Computed values

formula & symmetry & system & theory & remark & result & observed \\
\hline
V$_{3}$Ag & Cmmm & - & DFT (LDA) & - & volume per atom 13.5 Å3/atom & - \\
LaO (lanthanum monoxide) & I-43m & - & DFT (LDA) & - & density of states N(E) averaged over approximately E$_{F}$ ± 0.2 eV 0.668 states/eV per atom & - \\
Hg$_{4}$SSe$_{2}$Te & P4/mmm & - & DFT-r2SCAN & - & ρ 9.469 g cm⁻³; average nearest-neighbour interatomic distance 2.740 angstrom; unit-cell edge length a 4.126 angstrom; length of lattice vector c 11.54 angstrom; average Hg-site bond length (6 nearest neighbors) 2.906 angstrom & - \\
Rb$_{2}$GeCl$_{5}$Br & I4mm & - & DFT-r2SCAN & doubtful & orientationally averaged effective hole mass (harmonic average) 1.337 m0 & - \\
3R-TaSe2 & R3m & at 4 GPa & r²SCAN+D3(BJ) & - & volume per atom 20.5 Å3/atom & TaSe2 (P63/mmc) at ambient pressure: volume 21.67 Å³/atom (diffraction) \\
Cs2S2O5 & P1 & - & DFT (LDA) & - & E$_{f}$ -1.86 eV atom⁻¹ & Cs2S2O5 (phase not stated): formation enthalpy -1521 kJ/mol (298 K) \\
AuZn$_{2}$AlTe$_{4}$ & I-42m & in the AgZn$_{2}$AlTe$_{4}$ lattice & rev-vdW-DF2 & - & calculated energy gap 0.43 eV & - \\
LiHg$_{2}$AlSe$_{4}$ & I-4 & (110) in-plane biaxial strain of +3%, no out-of-plane cell relaxation & DFT-PBEsol & without LO-TO splitting & highest phonon wavenumber at q = 0 (without LO–TO splitting) 337 1/cm & - \\